We ran r²SCAN+D4 on strontium metaphosphate (SrP₂O₆) (space group P3̄1m) (remark: without LO-TO splitting) and found that its highest optical phonon frequency at Γ is 921 1/cm.
We ran r²SCAN+rVV10+SOC on NbMoS2Se2 (space group P-6m2) and found that its electronic DOS in a window of about ±0.2 eV centered on the Fermi energy is 0.524 states/eV per atom.
When CsB₂NbO₆ (space group R3̄m) is calculated with N12 (remark: doubtful), the m_h* (harmonic average over directions) is 2.035 m0.
We ran r2SCAN meta-GGA on Au₂WS₄ (space group I4̄2m) (remark: doubtful: it includes the strain energy of another functional's geometry) and found that its ΔE_f is -0.3 eV/atom.
We ran HSE06 hybrid DFT on AlInGa₂As₃Sb (space group Amm2) (+4.5% biaxial strain parallel to (001)) and found that its volume per atom is 27 A^3/atom.
We ran AM05+U on Na2ZnSnSe2S2 (space group C2) and found that its electron band mass is 0.23 m0.
When Pt₂CoAl₃ (space group P4/mmm) (uniaxial [110] strain of -1.5%) is calculated with r2SCAN meta-GGA, the softest optical mode frequency at q = 0 (negative if unstable) is 50.39 1/cm.
We ran HSE06 hybrid DFT on MgZnHgO₃ (space group P2/m) and found that its frequency of the highest optical mode at Γ in the computed cell is 706.7 1/cm and its mixing energy relative to Zn₂HgO₃ and Mg₂HgO₃ in the R3̄m structure is -2.068 meV/atom.
When Ca₆Si₂SO (space group C2/m) is calculated with HISS, the electron band mass is 0.25 m0.
When SbClBr₂ (space group P1) is calculated with DD-RSH-CAM+SOC, the computed energy gap is 4.7 eV.
We ran r2SCAN meta-GGA on CaIrCuSi₂ (space group I4̄m2) and found that its ρ_ab (phonon-limited, 300 K) is 13.16 μΩ·cm, its c-axis electron-phonon resistivity at 300 K is 15.84 μΩ·cm, its λ_e-ph is 0.320 and its electron mean free path at 300 K is 9.733 nm.
When WMo₂STe₃Se₂ (space group Cm) (+1.5% biaxial strain parallel to (001)) is calculated with BEEF-vdW, the computed energy gap is 0.9 eV.
When Mg2SSe (space group R-3m) is calculated with PET-OMAD-S (machine-learned potential), the compression modulus is 72 GPa.
We ran r2SCAN meta-GGA on Si₃Ge₂Sn (space group I4̄m2) (uniaxial [001] strain of -1.2%) and found that its volume per atom is 23 A^3/atom.
When AgGaSi₅ (space group P4/mmm) is calculated with MACE-MPA-0 (machine-learned potential), the ΔE_f is 0.4 eV/atom.
When MgCd2Sn2Te5 (space group I-4m2) is calculated with r²SCAN+SOC, the volume per atom is 39 A^3/atom.
When BaMg4La (space group F-43m) is calculated with HSE06 hybrid DFT, the electronic DOS in a window of about ±0.2 eV centered on the Fermi energy is 0.724 states/eV per atom, the Voigt–Reuss–Hill shear modulus is 16.53 GPa, the aggregate Young's modulus Y (VRH) is 41.63 GPa, the elastic stiffness coefficient c11 is 48.14 GPa, the elastic stiffness coefficient c12 is 19.12 GPa and the elastic stiffness coefficient c44 is 18.04 GPa.
When MnPdO₄ (space group P1̄) is calculated with vdW-DF-cx, the maximum atom-resolved spin moment is 2.669 μB.
We ran N12 on HfZr₂NbN₄ (space group P3m1) and found that its volume per atom is 11 A^3/atom.
We ran MACE-MPA-0 (machine-learned potential) on Y₂TeH₄ (space group R3̄m) and found that its volume per atom is 14 A^3/atom.
We ran AK13 on CuIn₃P₂S₂ (space group P4̄m2) and found that its m_h* (harmonic average over directions) is 0.617 m0.
We ran HSE06 hybrid DFT on Ba2SrRe2O8 (space group R-3m) (remark: not the ground state) and found that its m_h* (harmonic average over directions) is 1.992 m0 and its maximum atom-resolved spin moment is 0.908 μB.
We ran DFT-LDA on alpha-sodium disulfide (space group P6̄2m) and found that its volume per atom is 21 A^3/atom. Experimentally, NaS (R-3m) has a volume of 26.23 Å³/atom (diffraction).
When AgCdGaSe₃ (space group Cm) is calculated with evGW0@r²SCAN, the computed energy gap is 0.8 eV.
When ScNbO4 (space group P21/c) is calculated with r²SCAN+D3(BJ)-ATM (remark: without LO-TO splitting), the highest optical phonon frequency at Γ is 840 1/cm.
We ran WC on K3NaCl4 (space group Cmmm) and found that its electron band mass is 0.44 m0.
We ran revTPSS on In₃SnPb₂Sb₃ (space group R3) (remark: doubtful: it includes the strain energy of another functional's geometry) and found that its mixing energy relative to InSnSb and InPbSb in the P3m1 structure is 2.074 meV/atom.
We ran HLE16 on BaPbZr₂O₆ (space group Imm2) and found that its orientationally averaged electronic relative permittivity ε_r,∞ is 4.745 and its polarization-averaged long-wavelength refractive index is 2.178.
When Zr₃InN (space group Pmmm) is calculated with mBEEF, the ΔE_f is -1.0 eV/atom.
We ran HSE06+D3 on ZrS2 (space group P63mc) (+3% uniaxial strain along [11-20]) (remark: without LO-TO splitting) and found that its highest optical phonon frequency at Γ is 352 1/cm. As measured, unstrained ZrS2 (P-3m1) has a highest zone-centre phonon of 335 cm⁻¹ (Raman at room temperature).
When YAu₂Si₂ (space group I4/mmm) is calculated with HSE06 hybrid DFT, the electronic DOS in a window of about ±0.2 eV centered on the Fermi energy is 0.193 states/eV per atom.
When IrNi₂MgB (space group P4/mmm) (keeping the IrNi₂InB lattice) is calculated with OFR2, the electronic DOS in a window of about ±0.2 eV centered on the Fermi energy is 0.245 states/eV per atom and the maximum atom-resolved spin moment is 0.001 μB.